Calculated properties

Compound & Space group & Method & Remark & Cell volume per atom [Å3/atom] & expt. \\
\hline
γ-Ge3N4 & Fd-3m & PBE0 & - & 9.8 & - \\
NaCl-type terbium mononitride & - & optB88-vdW & - & 15.0 & volume 15.01 Å³/atom (diffraction) \\
YAu₂ & I4/mmm, no. 139 & BEEF-vdW & - & 21.8 & - \\
SrHI₃O₉ & P2₁/c, no. 14 & vdW-DF-cx & - & 14.4 & - \\
pyrite-type MnTe2 & Pa-3 & DFT (r2SCAN) & - & 28.0 & volume 27.89 Å³/atom (diffraction) \\
copper diphosphide (CuP₂) & P2₁/c, no. 14 & SCAN & - & 15.8 & volume 16.14 Å³/atom (diffraction) \\
double perovskite barium nickel tungstate & - & AM05 & - & 12.9 & volume 13.11 Å³/atom (diffraction) \\
Ba2B10O17 & P-1 & vdW-DF3-opt2 & - & 10.6 & volume 10.64 Å³/atom (296 K, diffraction) \\
1T-titanium(IV) selenide & - & vdW-DF3-opt2 & - & 21.2 & volume 21.60 Å³/atom (diffraction) \\
melilite-type Sr₂CdGe₂OS₆ & - & BLYP & - & 26.3 & - \\
beta-PbO2 & P42/mnm & PBE0 & - & 13.8 & volume 13.88 Å³/atom (diffraction) \\
copper sulphate (CuSO₄) & Pnma, no. 62 & RPBE & it relaxed far from the starting structure & 13.5 & volume 11.27 Å³/atom (100 K, diffraction) \\
α-calcium difluoride & - & DFT (PBE) & - & 13.9 & volume 13.59 Å³/atom (298 K, diffraction) \\
Pb₄Ga₄GeS₁₂ & P4̄2₁c, no. 114 & DFT-LDA & - & 22.1 & volume 23.43 Å³/atom (293 K, diffraction) \\
rock-salt CaO & Fm-3m & hybrid DFT (HSE06) & - & 13.8 & volume 13.92 Å³/atom (298 K, diffraction) \\
black orthorhombic caesium lead iodide & - & HSEsol & - & 46.6 & volume 47.46 Å³/atom (295 K, diffraction) \\